Q: What does HSE06 give for Ca2O2Br3 [C2/m]?
A: The formation energy from the elements is -1.7 eV atom⁻¹.

Task: estimate the r2SCAN result for WCdCa2O6 [R3].
Answer: average volume per atom 13 Å3/atom

Q: What does r2SCAN give for rhombohedral Sn<sub>3</sub>PO<sub>4</sub>F<sub>3</sub> [R3]?
A: The average volume per atom is 17 Å3/atom.
Experiment gives it a volume of 17.34 Å³/atom (diffraction).

Q: What does PBEsol give for trigonal Li<sub>6</sub>SbAs [P-3m1] (superlattice, 2/2 stacking)?
A: The static dielectric constant is 13.

Q: What does DD-RSH-CAM give for monoclinic CaAs<sub>2</sub>N<sub>4</sub> [Cc]?
A: The calculated band gap is 4.4 eV.

Task: estimate the PET-OMat-S (machine-learned potential) result for hexagonal VPtGa [P6<sub>3</sub>/mmc] (remark: not the ground state).
Answer: bulk modulus B 163 GPa

Task: estimate the PBEsol result for cubic Sc<sub>2</sub>CdIn [Fm-3m].
Answer: average volume per atom 21 Å3/atom

Q: What does PBEsol give for tetragonal CoIn<sub>2</sub> [P4/mmm]?
A: The directionally averaged resistivity–mean free path product is 10.57 10⁻¹⁶ Ω m², the resistivity–mean free path product in the basal plane is 8.649 10⁻¹⁶ Ω m², the bulk resistivity × MFP, c direction is 19.05 10⁻¹⁶ Ω m², the Poisson's ratio (Voigt–Reuss–Hill average) is 0.281, the longitudinal acoustic velocity (polycrystalline average) is 4.536 km s⁻¹ and the transverse sound velocity v<sub>t</sub> of the polycrystalline aggregate is 2.504 km s⁻¹.

Task: estimate the rigid-ion Morse (force field) result for orthorhombic Al<sub>2</sub>SiO<sub>5</sub> [Cmcm] (remark: doubtful: it relaxed to a cell whose proportions differ from the given one's by over 8%).
Answer: average volume per atom 9 Å3/atom
As measured, Al2SiO5 (P-1) has a volume of 9.19 Å³/atom (diffraction).

Task: estimate the PBEsol result for Ba2ScSnO6 [Fm-3m].
Answer: formation energy from the elements -2.7 eV atom⁻¹

Task: estimate the PET-OMat-S (machine-learned potential) result for tetragonal GaAl<sub>5</sub>P<sub>6</sub> [P-4m2] (at p = 3 GPa).
Answer: average volume per atom 20 Å3/atom

Q: What does SevenNet-l3i5 (machine-learned potential) give for MgSc3O [Pm-3m] (+4.5% shear strain between [110] and [001])?
A: The strain-induced change in total energy is 5.064 meV atom⁻¹ and the shearing stress (τ) is 2.006 GPa.

Task: estimate the r2SCAN result for tetragonal LaCo<sub>2</sub>SiGe [I4mm].
Answer: lattice parameter a 3.980 angstrom, cell parameter along the c axis 10.42 angstrom, calculated density 7.192 g/cm³ and mean NN distance 2.456 angstrom

Task: estimate the LDA result for Ti4C3N [Pm-3m].
Answer: density of states N(E) averaged over approximately E<sub>F</sub> ± 0.2 eV 0.221 states/eV per atom, polycrystalline shear modulus in the Voigt-Reuss-Hill approximation 217.2 GPa, Hill-averaged Young's modulus 522.7 GPa, second-order elastic constant C<sub>11</sub> 622.5 GPa, second-order elastic constant C<sub>12</sub> 129.3 GPa and second-order elastic constant C<sub>44</sub> 199.5 GPa

Q: What does LDA+U give for tetragonal DyMn<sub>2</sub>Si<sub>2</sub> [I4/mmm] (remark: doubtful: the cell isn't fully relaxed)?
A: The average volume per atom is 15 Å3/atom.

Q: What does HSE06 give for calcite calcium carbonate [R-3c] (at p = 5 GPa)?
A: The calculated lowest direct bandgap is 7.327 eV.

Task: estimate the OFR2 result for ferroelectric lithium tantalate [R3c].
Answer: formation energy from the elements -2.8 eV atom⁻¹
Experiment gives it a formation enthalpy of -1416 kJ/mol (rhombohedral, powder, 298 K, oxide melt solution calorimetry with thermochemical cycle).

Task: estimate the r2SCAN result for SnPtS2Se2 [Imm2].
Answer: lattice parameter a 7.332 angstrom, b 7.525 angstrom, cell parameter along the c axis 10.38 angstrom, calculated density 6.215 g/cm³ and mean NN distance 2.476 angstrom

Q: What does SOGGA give for rhombohedral BaMgAu<sub>2</sub> [R-3m]?
A: The average volume per atom is 26 Å3/atom.

Q: What does r2SCAN give for cubic MgHg<sub>3</sub>Se<sub>4</sub> [P-43m] (remark: doubtful: the gap is so narrow that the bands may be inverted)?
A: The electron effective mass m* is 0.03 m0.

Task: estimate the r2SCAN result for Na3AgBr3I [Cm].
Answer: formation energy from the elements -1.4 eV atom⁻¹

Q: What does r2SCAN+D4 give for Cs4Si2AsP3 [Cm]?
A: The electron effective mass m* is 0.57 m0.

Q: What does HISS give for monoclinic Mg<sub>2</sub>Rh [C2/c]?
A: The calculated band gap is 0.0 eV.

Task: estimate the HSEsol result for V2MoFe [Fm-3m].
Answer: average volume per atom 12 Å3/atom

Q: What does r2SCAN give for hexagonal Ca<sub>2</sub>PtAuP<sub>2</sub> [P-6m2] (+1.5% (001) biaxial strain)?
A: The average volume per atom is 21 Å3/atom.

Q: What does PBEsol give for rhombohedral lithium gallium telluride (LiGaTe<sub>2</sub>) [R-3m] (remark: without LO-TO splitting)?
A: The highest phonon wavenumber at q = 0 (without LO–TO splitting) is 252 cm^-1.
Measurements on LiGaTe2 (I-42d) find a highest zone-centre phonon of 340 cm⁻¹ (Raman and infrared spectra).

Q: What does r2SCAN give for orthorhombic lanthanum scandate?
A: The longest Sc bond length in the first coordination shell is 2.113 angstrom.

Task: estimate the PBEsol result for Ba2LaTaO6 [C2/m] (-2% biaxial strain in the (001) plane).
Answer: average volume per atom 16 Å3/atom

Task: estimate the PET-OMAD-S (machine-learned potential) result for monoclinic SnSiGe<sub>2</sub> [Pm] (uniaxial strain ε = +1% along [010]).
Answer: average volume per atom 25 Å3/atom

Q: What does r2SCAN give for monoclinic CaBiTe<sub>3</sub> [C2/m]?
A: The electron effective mass m* is 0.63 m0.

Q: What does HSE06 give for tetragonal VNbWC<sub>3</sub> [I4mm]?
A: The calculated band gap is 0.0 eV.

Q: What does PET-OMat-S+D3(BJ) (machine-learned potential) give for hexagonal palladium dioxide (PdO<sub>2</sub>) [P6<sub>3</sub>mc] (+1% (0001) biaxial strain)?
A: The strain-induced change in total energy is 2.423 meV atom⁻¹ and the mean in-plane stress σ<sub>∥</sub> (positive = tensile) is 3.357 GPa.